{"formula": "Hf3ZrCN", "sg": "Amm2", "case": "(010) surface, 11.3 Å film", "xc": "r2SCAN", "work function φ [eV]": 3.48}
{"formula": "TiPtSi2", "sg": "Pmn2_1, No. 31", "case": "(010) facet, 11.3 Å thick", "xc": "PBEsol", "work function φ [eV]": 4.04}
{"formula": "2H-tantalum(IV) sulfide", "case": "freestanding sheet, 1 ML", "xc": "LDA", "work function φ [eV]": 6.17, "observed": "TaS2 (P63/mmc): work function 5.6 eV"}
{"formula": "BaMn2P2", "sg": "I4/mmm, No. 139", "case": "(101) facet, 3.6 Å thick", "xc": "PBE", "work function φ [eV]": 4.00}